{"formula": "Cu6Cr3RhMo4O24", "sg": "C2/c, No. 15", "xc": "r2SCAN meta-GGA", "density ρ [g/cm³]": 5.94, "energy relative to competing phases [meV per atom]": 23, "cohesive energy per atom [eV per atom]": 5.07}
{"formula": "delafossite CuCoO2", "sg": "R-3m, No. 166", "xc": "HSE06 hybrid DFT", "dS/dΩ of the strongest Raman line with ω > 50 cm⁻¹ (HSE06) [10⁻⁹ per cm and steradian]": 387.2, "sum of HSE06 scattering efficiencies of all Raman peaks above 50 cm⁻¹ excluding longitudinal optical phonons [10⁻⁹ per cm and steradian]": 755.0, "fraction of the total integrated Raman intensity in the strongest peak (HSE06) [%]": 51, "highest Γ-point phonon frequency without LO–TO splitting (HSE06) [cm⁻¹]": 752}
{"formula": "Pt2Ag4Ga", "sg": "I4/mmm, No. 139", "xc": "r2SCAN, from the Fermi surface", "mean plasma frequency [eV]": 7.43}
{"formula": "Cs5SnP3", "sg": "P21/c, No. 14", "xc": "r2SCAN+rVV10", "density ρ [g/cm³]": 4.36, "cohesive energy per atom [eV per atom]": 2.51}
{"formula": "VIrGe", "sg": "F-43m, No. 216", "xc": "r2SCAN+rVV10", "formation energy per atom [eV per atom]": -0.54}
{"formula": "aluminum arsenate (AlAsO4)", "sg": "Cmmm, No. 65", "case": "temperature: 300, grain: 20", "xc": "Boltzmann equation in r2SCAN", "average κL at 300 K (BTE, r2SCAN) [W m-1 K-1]": 49.57, "smallest eigenvalue of the κL tensor at 300 K (r2SCAN-BTE) [W m-1 K-1]": 27.02, "ratio of maximum to minimum directional lattice thermal conductivity at 300 K from the Boltzmann transport equation with the r2SCAN functional": 2.53, "mean phonon Γ/ω at 300 K (r2SCAN BTE) [%]": 0.80, "off-diagonal share of the lattice thermal conductivity at 300 K from r2SCAN Boltzmann transport [%]": 1.00, "average lattice thermal conductivity at 300 K for a grain size of 20 nm (r2SCAN) [W m-1 K-1]": 14.4}
{"formula": "ScNbN", "sg": "P4/mmm, No. 123", "xc": "DFT (PBEsol)", "magnetic moment [μB per atom]": 0.00}
{"formula": "CoNiBe2(310) surface", "sg": "P4/mmm, No. 123", "case": "spin polarization neglected", "xc": "r2SCAN meta-GGA", "surface energy σ [J/m²]": 3.21}
{"formula": "zirconium nitride (ZrN)", "sg": "R-3m, No. 166", "xc": "r2SCAN+rVV10", "density ρ [g/cm³]": 7.28, "energy relative to competing phases [meV per atom]": 42, "cohesive energy per atom [eV per atom]": 7.38, "density of states at the Fermi level [per eV per atom]": 0.28, "expt.": "ZrN (NaCl type, Fm-3m): density = 7.349 g/cm³ (X-ray density), cohesive energy = 7.52 eV per atom"}
{"formula": "HfTi4Ta4W", "sg": "P4/m, No. 83", "case": "spin polarization neglected", "xc": "r2SCAN meta-GGA", "formation energy per atom [eV per atom]": 0.07}
{"formula": "BaNbO2N", "sg": "Pmc21", "xc": "r2SCANh", "calculated E_gap [eV]": 2.79, "expt.": "BaNbO2N (alloy, Pm-3m): band gap = 1.79 eV (diffuse reflectance)"}
{"formula": "ScAl2MoO6", "sg": "P-3m1, No. 164", "xc": "r2SCAN+U", "density ρ [g/cm³]": 4.62, "energy relative to competing phases [meV per atom]": 20}